ScTaO4 [P2_1/c], -3.6% (001) biaxial strain
functional: GGA-PBE
volume: 11.6 Å³/atom

tetragonal PbTiO3 [P4mm], -1.2% biaxial strain in the (110) plane
functional: PET-MAD-S 1.6 (machine-learned potential)
remark: doubtful: it relaxed to a cell whose proportions differ from the given one's by over 8%
energy relative to the unstrained cell: 2.170 meV/atom
mean in-plane stress, positive in tension: -2.264 GPa

Nb4P2O [P-6m2], at 8 GPa
functional: optB88-vdW
density of states within about 0.2 eV of the Fermi level: 0.475 states/eV per atom

NaBeSb [P63/mmc], -1.6% biaxial strain in the (0001) plane
functional: HSE06@PBE
computed band gap: 1.36 eV

ordered Hf0.5Ti0.5Si [Pmc2_1], uniaxial strain ε = -3% along [010]
functional: MACE-MPA-0 (machine-learned potential)
volume: 15.7 Å³/atom

AgSn2 [I4/mmm]
functional: GGA-PBEsol
formation energy: 0.00 eV/atom

BiAlSb2 [P-4m2]
functional: MACE-MPA-0+D3(BJ) (machine-learned potential)
lowest optical phonon at the zone centre (negative if imaginary): 22.79 cm⁻¹

L12 Ni3Pd, NSP calculation
functional: GGA-PBE
mean Fermi velocity: 1.280 10⁵ m/s

ordered CuIn0.5Al0.5O2 [P-3m1], -2% (10-10) biaxial strain
functional: PET-OMAD-S+D3(BJ) (machine-learned potential)
volume: 11.3 Å³/atom

GeSiO4 [Cmmm]
functional: GW (G₀W₀@PBE)
computed band gap: 5.55 eV

WS2, 2D sheet
functional: optB88-vdW
lowest optical phonon at the zone centre (negative if imaginary): 285.0 cm⁻¹

BaFCl [P4/nmm]
functional: GGA-PBEsol
lattice constant a: 4.341 Å
lattice constant c: 7.158 Å
density: 4.722 g/cm³
mean distance to the nearest neighbour: 2.803 Å
shortest distance from F to its first shell of neighbours: 2.622 Å
longest distance from F to its first shell of neighbours: 2.622 Å
experiment: a = 4.38, c = 7.23 Å (E01 type, X-ray diffraction), density 4.51 g/cm³ (tetragonal, 291 K)

NbWS4 [P-6m2], (0001) plane strained biaxially by +1.6%, remaining dimensions unchanged
functional: rev-vdW-DF2
density of states within about 0.2 eV of the Fermi level: 0.455 states/eV per atom
energy relative to the unstrained cell: 7.426 meV/atom
mean in-plane stress, positive in tension: 4.018 GPa

WMo2S4TeSe, sheet, -1.5% biaxial strain in its plane
functional: GFN1-xTB (tight binding)
energy relative to the unstrained cell: 4.534 meV/atom
mean in-plane stress, positive in tension: -1.618 N/m

HfS2 [I-42d]
functional: GGA-PBE
computed smallest direct gap: 2.267 eV

NdCo12B6 [R-3m]
functional: GGA-PBE
lattice constant a: 9.419 Å
lattice constant c: 7.431 Å
experiment: a = 9.489 Å (SrNi12B6 type, 298 K)

wurtzite CdS [P6_3mc]
functional: GGA-PBE
remark: doubtful
mean electronic relative permittivity: 6.191
long-wavelength refractive index (mean over directions): 2.488
experiment: electronic permittivity 5.3 (hexagonal, 298 K), refractive index 2.5 (visible spectrum)

ZrTi2N3 [Immm]
functional: GGA-PBEsol
formation energy: -1.91 eV/atom

LiIrIn2 [Fm-3m]
functional: GGA-PBEsol
formation energy: -0.34 eV/atom

CdHgSe2 [P-4m2]
functional: Stillinger-Weber (force field)
volume: 27.9 Å³/atom

PbCd4Se5 [C2/m]
functional: r²SCAN
density: 7.236 g/cm³
mean distance to the nearest neighbour: 2.833 Å
lattice constant a: 13.55 Å
lattice constant b: 4.093 Å
lattice constant c: 10.02 Å
β of the conventional cell: 119.7 °

PbSnSSe [Pm], -2% (001) biaxial strain
functional: GLLB-SC
hole mass (harmonic mean over directions): 0.569 m_e

Sr3Ga3Si2TaO14 [P321]
functional: GGA-PBEsol
lattice constant a: 8.283 Å
lattice constant c: 5.067 Å
density: 5.147 g/cm³
mean distance to the nearest neighbour: 1.838 Å
experiment: a = 8.293, c = 5.077 Å (single crystal, single-crystal X-ray diffraction), density 5.12 g/cm³ (langasite type, single crystal, 298 K)

CHf3O8 [R3m]
functional: GGA-PBEsol
remark: doubtful
formation energy: -2.57 eV/atom